When ordered In0.25Ga0.75N (space group R3m) is calculated with r2SCAN-L, the theoretical smallest direct gap is 0.639 eV. In the lab, In0.25Ga0.75N (alloy, wurtzite, P63mc) shows a band gap of 2.71 eV (film, spectroscopic ellipsometry).
When AuClCs4I2 (space group P-1) is calculated with PET-MAD-S 1.6 (machine-learned potential), the shear modulus (Hill average) is 5.15 GPa, the Young's modulus (Hill average) is 13.24 GPa, the Poisson's ratio (Hill average) is 0.286, the longitudinal speed of sound in a polycrystal is 2.051 km/s, the transverse speed of sound in a polycrystal is 1.122 km/s and the elastic Debye temperature is 99.99 K.